First-principles data

KTaO3 [Pm-3m], biaxially strained by -1% in the (001) plane
functional: GGA-PBEsol
calculated smallest direct gap: 2.704 eV
observed: unstrained KTaO3 (Pm-3m): smallest direct gap 4.15 eV (295 K, spectroscopic ellipsometry)

CdSn3O4 [Pm-3m]
functional: revPBE
formation energy: -0.88 eV per atom